First-principles data

NbWSi2C4 [P3m1] | WC (remark: doubtful: it includes the strain energy of another functional's geometry) | formation energy: 0.12 eV per atom
CuAu-ordered copper indium sulfide [P-4m2] | LDA | formation energy: -0.60 eV per atom [observed: CuInS2 (I-42d): formation enthalpy = -221.7 kJ/mol]
AlB2N3 [P63/m] | vdW-DF3-opt2 (remark: doubtful: it includes the strain energy of another functional's geometry) | formation energy: -1.14 eV per atom
BaNbB4 [P6/mmm] | TM | formation energy: -0.38 eV per atom
C12H12Cl4AuN2 [P-1] | r2SCAN (remark: doubtful: it includes the strain energy of another functional's geometry) | formation energy: -0.20 eV per atom
Ti4W5 [P-3m1] | PBEsol | formation energy: 0.01 eV per atom
ZrHfSe2Te2 [P2/m] | rev-vdW-DF2 | formation energy: -1.12 eV per atom
MgSc2O4 [Cmce] | PBEsol | formation energy: -3.20 eV per atom
MnPt5Zn4 [P4/mmm] | HSE06 | formation energy: -0.74 eV per atom
Rb2TaBr2I4 [I4/mmm] | WC (remark: doubtful: it includes the strain energy of another functional's geometry) | formation energy: -1.20 eV per atom
CoMnNi4 [Pm] | RPA@PBEsol (remark: doubtful: it includes the strain energy of another functional's geometry) | formation energy: 0.01 eV per atom
IrCo3Al4 [P4/mmm] | r2SCAN+rVV10 | formation energy: -0.68 eV per atom
Au5Cu4Bi [P3m1] | r2SCAN | formation energy: 0.05 eV per atom
ZnIn2SnO6 [R3] | PBEsol | formation energy: -1.64 eV per atom
Y2Ru3Cu [R-3m] | r2SCAN | formation energy: -0.30 eV per atom
ZrTiSe4 [C2/m] | r2SCAN | formation energy: -1.26 eV per atom